crystal, symmetry, functional, r2SCAN band gap with spin-orbit coupling [eV], experiment
Cs2SO3, P-3m1, r2SCAN+SOC, 4.69, -
Ca2 Na3 S6 Ta1, #12, r2SCAN+SOC, 1.76, -
Ba2 Se7 Sr1 Th1, #44, r2SCAN+SOC, 0.94, -
Be1 Br1 Cl1, #46, r2SCAN+SOC, 6.35, -
C₂₄H₁₄F₁₂N₄O₈Rh₂, #2, r2SCAN+SOC, 0.55, -
C7H12O6, P21, r2SCAN+SOC, 4.48, -
Be2 In1 O6 P1, #15, r2SCAN+SOC, 4.07, -
Fr2CaBr4, I4/mmm, r2SCAN+SOC, 4.74, -
Br6 Fr2 Sb1 Tl1, #225, r2SCAN+SOC, 0.51, -
C₁₆H₁₂N₃O₄Re, #2, r2SCAN+SOC, 2.51, -
SrB2Se4, R-3, r2SCAN+SOC, 2.71, -
C10H16Cl2N4O8, P-1, r2SCAN+SOC, 5.06, -
Cs1 Ga1 Sb2, #15, r2SCAN+SOC, 0.28, -
Ge1 O5 Sr3, #140, r2SCAN+SOC, 3.43, -
B2 calcium telluride, -, r2SCAN+SOC, 0.21, CaTe (Fm-3m): optical gap = 4.1 eV
Al1 Rh1 Sc2, #216, r2SCAN+SOC, 0.39, -
Cu1 Se3 Sn1 Y1, #11, r2SCAN+SOC, 1.33, -
Ba1 In2 P2, #10, r2SCAN+SOC, 0.93, -
Ce1 K3 La3 Se8, #166, r2SCAN+SOC, 1.13, -
Ge1 Se6 Sn4, #9, r2SCAN+SOC, 0.76, -
KNa3FeH6, R-3m, r2SCAN+SOC, 1.25, -
Ag1 As1 S3 Zn1, #9, r2SCAN+SOC, 2.29, -
Na5LaW4O16, I41/a, r2SCAN+SOC, 5.20, -
Cs1 In1 O4 Si1, #44, r2SCAN+SOC, 3.33, -